| crystal | symmetry | system | measured | theory | remark | result |
|---|---|---|---|---|---|---|
| Cu1 Ni3 | Imm2, No. 44 | - | - | DFT-r2SCAN | doubtful: it includes the strain energy of another functional's geometry | ΔHf 0.1 eV/atom |
| N2 Sc1 Y1 | P4/mmm, No. 123 | superlattice with 1/1 periodicity | - | vdW-DF-cx | - | cell volume per atom 13 A^3/atom |
| Ge2 Hf1 Zr1 | P2₁/m, No. 11 | superlattice with 4/4 periodicity | - | DFT-HSE06 | - | ΔHf -0.8 eV/atom |
| MnFe | Cmcm | - | - | DFT-PBEsol | - | ΔHf 0.0 eV/atom |
| Mn4 Ti1 Zr1 | F4̄3m, No. 216 | - | - | PET-OMat-S (machine-learned potential) | - | ΔHf -0.3 eV/atom |
| MoPt2 | I4/mmm | - | - | DFT-r2SCAN | - | density of states within about 0.4 eV of the Fermi energy 0.680 states/eV per atom; polycrystalline shear modulus in the Voigt-Reuss-Hill approximation 118.3 GPa; VRH-averaged elastic modulus E 309.9 GPa; elastic modulus C11 494.6 GPa; elastic modulus C12 117.2 GPa; elastic modulus C13 198.8 GPa |
| Ga1 In1 P2 | P3m1, No. 156 | superlattice with 2/2 periodicity | Ga1 In1 P2 (phase not stated): band gap 1.8 eV | B3LYP | - | calculated band-gap energy 1.9 eV |
| Nb3 Ta3 Zn2 | R32, No. 155 | superlattice with 1/1 periodicity | - | DFT-PBEsol | - | density of states within about 0.4 eV of the Fermi energy 1.239 states/eV per atom |
| Au2 Cd2 Sc1 Y1 | P4/mmm, No. 123 | superlattice with 3/3 periodicity | - | DFT-r2SCAN | - | cell volume per atom 21 A^3/atom |
| rock-salt TaC | Fm-3m | - | bulk modulus 344 GPa (room-temperature experiment of Brown et al. 1966) | PET-OMAD-S (machine-learned potential) | - | bulk elastic modulus 307 GPa |
| S2 Se6 Sn1 Ti1 Zr2 | Cm, No. 8 | superlattice with 2/2 periodicity | - | HISS | - | calculated band-gap energy 0.7 eV |
| Al2 Mg1 Se4 | P4̄2m, No. 111 | - | - | SCAN | - | effective mass of electrons 0.23 m0 |
| MnFeCo6Ga4 | Cmmm | 1 + 1 superlattice | - | PET-OMat-S (machine-learned potential) | - | polycrystalline shear modulus in the Voigt-Reuss-Hill approximation 75.76 GPa; VRH-averaged elastic modulus E 197.4 GPa; isotropic Poisson ratio (VRH) 0.303; aggregate compressional wave velocity VP 5.558 km s⁻¹; shear sound speed (polycrystalline) 2.955 km s⁻¹; θD^el 431.1 K |
| Ag1 Au1 In6 La2 | P4mm, No. 99 | superlattice with 2/2 periodicity | - | DFT-PBEsol | - | ΔHf -0.5 eV/atom |
| hexagonal WC | P6̄m2, No. 187 | - | band gap 0 eV (a metal, no gap) | DFT-HSE06 | - | calculated band-gap energy 0.0 eV |
| Al1 Re2 V2 W1 | Imm2, No. 44 | superlattice with 1/1 periodicity | - | rMS-RPBEl | doubtful: it includes the strain energy of another functional's geometry | ΔHf -0.1 eV/atom |
| CaUSi4 | Pmma | 2 + 2 superlattice | - | DFT-PBEsol | not the ground state | density of states within about 0.4 eV of the Fermi energy 1.139 states/eV per atom; spin polarisation near the Fermi level 31.17 %; polycrystalline shear modulus in the Voigt-Reuss-Hill approximation 55.24 GPa; VRH-averaged elastic modulus E 139.2 GPa; max. atomic spin moment ms 1.184 Bohr magnetons; isotropic Poisson ratio (VRH) 0.260 |
| Ag1 Au1 C2 O6 | R32, No. 155 | superlattice with 2/2 periodicity | - | DFT-r2SCAN | - | density of states within about 0.4 eV of the Fermi energy 0.498 states/eV per atom |
| Ga1 Ge1 Ti2 | P6₃/mmc, No. 194 | - | - | PBEsol+DMFT | - | maximum long-time d-shell magnetic moment in the paramagnetic phase 0.105 Bohr magnetons; maximum equal-time d-shell moment 1.605 Bohr magnetons; quasiparticle mass enhancement 1/Z 1.157 |
| Hf1 Ir3 Ni3 Zr1 | Pmmm, No. 47 | superlattice with 2/2 periodicity | - | optPBE-vdW | - | calculated band-gap energy 0.0 eV |
| Co8 Cu2 Ta1 W1 | P4̄m2, No. 115 | superlattice with 2/2 periodicity | - | DFT-PBEsol | - | net magnetic moment μ 0.0 μB per atom |
| In2 S1 | Cmcm, No. 63 | - | In2 S1 (phase not stated): density 5.87 g/cm³ | DFT-PBEsol | - | volumetric mass density 6.061 g cm⁻³; ⟨dNN⟩ 2.744 Å; length of lattice vector a 3.897 Å; cell parameter along the b axis 12.57 Å; c-axis length 5.852 Å; average bond length from S to its 6 closest atoms 2.811 Å |
| N4 Os1 Ru1 | P2/m, No. 10 | superlattice with 1/1 periodicity | - | PBEsol+SOC | - | density of states within about 0.4 eV of the Fermi energy 0.448 states/eV per atom |
| As1 Ca2 P1 Pb1 Sn1 | P4mm, No. 99 | superlattice with 1/1 periodicity | - | DFT-r2SCAN | - | volumetric mass density 5.189 g cm⁻³; ⟨dNN⟩ 2.680 Å; length of lattice vector a 4.254 Å; c-axis length 9.051 Å; mean nearest-neighbor distance dNN(Sn) 2.469 Å; mean nearest-neighbor distance dNN(Pb) 2.645 Å |
| Hg2 In1 Li1 S2 Se2 | C2, No. 5 | superlattice with 1/1 periodicity | - | DFT-r2SCAN | - | volumetric mass density 5.955 g cm⁻³; ⟨dNN⟩ 2.499 Å; length of lattice vector a 8.314 Å; cell parameter along the b axis 11.89 Å; c-axis length 5.882 Å; interaxial angle β in the conventional cell 134.4 degrees |
| Cd2 S1 Se1 Te2 Zn2 | C2, No. 5 | superlattice with 1/1 periodicity | - | DFT-HSE06 | - | calculated band-gap energy 1.8 eV |
| As1 La1 Ru2 Si1 | I4mm, No. 107 | - | - | DFT-PBEsol | - | reflectivity R(λ = 589 nm) 48.74 %; index of refraction n for 589 nm light 3.552; extinction coefficient at 589 nm 2.646; index of refraction n for 193 nm light 2.121; extinction coefficient at 193 nm 2.110 |
| rutile GeO₂ | - | - | band gap 4.68 eV (rutile) | DFT-HSE06 | doubtful: two programs disagree under PBEsol | calculated band-gap energy 3.9 eV |
| Cs1 Fr1 H2 Pt1 | I4mm, No. 107 | superlattice with 1/1 periodicity | - | DFT-PBEsol | doubtful | hole effective mass (harmonic mean over directions) 1.000 m0 |
| Cd1 Fe3 | Pm3̄n, No. 223 | - | - | DFT-r2SCAN | - | density of states within about 0.4 eV of the Fermi energy 0.794 states/eV per atom; spin polarisation near the Fermi level -61.38 %; max. atomic spin moment ms 2.922 Bohr magnetons |
| Ag1 Au1 Cd1 Cu1 Sc4 | R3̄m, No. 166 | superlattice with 2/2 periodicity | - | DFT-PBEsol | - | ΔHf -0.4 eV/atom |
| Ag1 Ba1 Pd1 Sb2 | P4/nmm, No. 129 | - | - | DFT-r2SCAN | - | ΔHf -0.8 eV/atom |